Calculated properties

When a neutral Se vacancy (V_{Se}) (6-fold site) in a sheet of Sb2Se2Te (under -1.5% of biaxial strain in its plane, 35-atom cell) is calculated with HSE06@PBE (remark: doubtful), the ionization potential (IP) is 5.07 eV. When the (11-20) surface of AlGaInAs3 (P3m1, #156) (4.2 Å film) is calculated with revPBE+D3(BJ), the ionization potential (IP) is 5.24 eV. When the (11-20) surface of AlGaIn2N4 (P3m1, #156) (6.7 Å film) is calculated with GGA-PBE, the ionization potential (IP) is 5.46 eV. We ran GGA-PBE on the (11-20) surface of AlInSb2 (R3m, #160) (4.5 Å film) and found that its ionization potential (IP) is 4.94 eV. We ran LAK on the (10-10) surface of h-magnesium oxide (18.1 Å film) and found that its ionization potential (IP) is 5.60 eV. Measurements on MgO (Fm-3m) find an ionisation energy of 9.1 eV (UPS). When the (11-20) surface of Si2CGe (R3m) (3.4 Å film) is calculated with GGA-PBEsol, the ionization potential (IP) is 4.87 eV. We ran GGA-PBEsol on the (11-20) surface of CdMgSSe (P3m1, #156) (8.3 Å film) and found that its ionization potential (IP) is 6.27 eV. We ran r²SCAN+rVV10 on the (100) surface of In2TeS (Pmn21) (6.3 Å film) and found that its ionization potential (IP) is 5.14 eV. When a two-dimensional crystal of 3R-molybdenum diselenide (1 layer) is calculated with HSE06@PBE, the ionization potential (IP) is 5.44 eV. We ran r²SCAN on the (110) surface of cubic boron nitride (6.4 Å film) and found that its ionization potential (IP) is 6.81 eV. When a two-dimensional crystal of gallium(II) sulfide (GaS) (R3m, #160) (1 layer) is calculated with r²SCAN+D3(BJ), the ionization potential (IP) is 6.56 eV. Experiment gives GaS (P63/mmc) an ionisation energy of 6.5 eV. We ran PBE0@PBE on the (11-20) surface of wurtzite tin carbide (3.5 Å film, hydrogen-capped) and found that its ionization potential (IP) is 6.37 eV. When a two-dimensional crystal of MgGeBr6 (R3, #146) (1 layer) is calculated with r²SCAN, the ionization potential (IP) is 7.44 eV. When the (0001) surface of PbMgLi2 (P63/mmc, #194) (4.3 Å film) is calculated with HSEsol, the ionization potential (IP) is 3.06 eV. We ran GGA-PBE on the (111) surface of calcium fluoride (CaF2) (Fm-3m, #225) (9.2 Å film) and found that its ionization potential (IP) is 8.06 eV. As measured, CaF2 (Fm-3m) has an ionisation energy of 11.96 eV (printed as work function, Fermi energy plus half the gap). When the (001) surface of rock-salt tin selenide (Fm-3m, #225) (15.0 Å film) is calculated with SCAN, the ionization potential (IP) is 4.02 eV. When SnSe (orthorhombic (GeS-type, Pnma)) is measured, the ionisation energy is 4.92 eV ((100) face, XPS secondary cut-off).